Simulation summary

formula; space group; case; method; remark; result; experiment
MnCo4Ni3; P-4m2, no. 115; -; PBE; -; "spin polarization around the Fermi energy -47.90 %; largest atomic spin magnetic moment 3.030 Bohr magnetons"; -
TiMoAl4; Amm2, no. 38; -; PBE; -; formation energy from the elements -0.31 eV atom⁻¹; -
Sc4YN5; R-3m; -; LDA; doubtful: it includes the strain energy of another functional's geometry; formation energy from the elements -2.24 eV atom⁻¹; -
K2SiBrI5; I4mm; -; B3LYP; -; calculated band gap 1.23 eV; -
C; Fd-3m; -; PBE0; -; calculated lowest direct bandgap 7.708 eV; smallest direct gap 7.3 eV (diamond, 298 K)
SbNbCl4I4; Cmmm, no. 65; -; rev-vdW-DF2; -; mean atomic volume 32.6 A^3/atom; -
AuCl; P42/ncm; -; LDA (VWN); -; hole effective mass mh* harmonically averaged over directions 0.688 mₑ; -
LaMnPS; P4/nmm, no. 129; -; MACE-MPA-0 (machine-learned potential); doubtful: it relaxed to a cell whose proportions differ from the given one's by over 8%; "Hill-averaged shear modulus GH 27.82 GPa; VRH-averaged elastic modulus E 74.42 GPa; elastic stiffness coefficient c11 113.3 GPa; elastic stiffness coefficient c12 33.85 GPa; elastic stiffness coefficient c13 69.89 GPa; elastic stiffness coefficient c33 139.9 GPa"; -
PtFe; R-3m, no. 166; -; optB86b-vdW; not the ground state; "density of states N(E) averaged over approximately EF ± 0.4 eV 1.247 states/eV per atom; largest atomic spin magnetic moment 2.451 Bohr magnetons"; PtFe (P4/mmm): ordered moment 2.8 μB (for Fe)
SbGaAs2; Pm, no. 6; -; PBEsol; -; mean atomic volume 26.8 A^3/atom; -
HfNbCN; P4/mmm, no. 123; -; MS2; -; formation energy from the elements -1.14 eV atom⁻¹; -
Ge5SnSiC5; Pm, no. 6; uniaxially strained by +0.5% along [010]; PBEsol; -; "lattice parameter a 6.151 Å; lattice parameter b 3.266 Å; unit cell dimension c 8.331 Å; density 5.658 g cm⁻³; mean NN distance 1.932 Å; distance from carbon to the closest atom in its first coordination shell 1.561 Å"; -
Ti4NbC2N3; R3m, no. 160; -; PBEsol; -; formation energy from the elements -1.45 eV atom⁻¹; -
Pb3SiS8; R-3m, no. 166; +1.6% (0001) biaxial strain; PET-MAD-S 1.6 (machine-learned potential); -; mean atomic volume 25.2 A^3/atom; -
trigonal tellurium; P3221, no. 154; uniaxially strained by +1.6% along [1-100]; PBEsol; -; "E(ε) − E(0) 0.724 meV atom⁻¹; uniaxial stress (tension positive) 0.452 GPa"; -
GST-124; -; two-dimensional crystal; rev-vdW-DF2; doubtful; E_vac − E_VBM 4.77 eV; -
Pt2SeTe; -; sheet; PBE; without LO-TO splitting; highest-frequency Γ mode without LO–TO splitting 175 cm-1; -
portlandite (CaH2O2); -; -; r2SCAN+D4; -; mean atomic volume 10.6 A^3/atom; volume 10.96 Å³/atom (diffraction)
Ta2W2MoN5; C2, no. 5; under 6 GPa pressure; PET-OMat-S (machine-learned potential); -; mean atomic volume 10.4 A^3/atom; -
NaNbS2; P63/mmc, no. 194; -3.6% (10-10) biaxial strain; PW91; -; calculated band gap 0.69 eV; -
Ge2BiSc3Te8; Pm; -; r²SCAN; -; formation energy from the elements -0.55 eV atom⁻¹; -
Sn2BiTaO6; Amm2, no. 38; -; r²SCAN; -; "density 7.314 g cm⁻³; mean NN distance 2.032 Å; lattice parameter a 7.955 Å; lattice parameter b 6.585 Å; unit cell dimension c 6.271 Å; average Sn-site bond length (3 nearest neighbors) 2.191 Å"; -
GaAlB2P4; Pmm2, no. 25; -; rev-vdW-DF2; -; formation energy from the elements 0.30 eV atom⁻¹; -
HfTi3Si2Ge2; Pm, no. 6; under 1.5 GPa pressure; vdW-DF-cx; -; density of states N(E) averaged over approximately EF ± 0.2 eV 0.283 states/eV per atom; -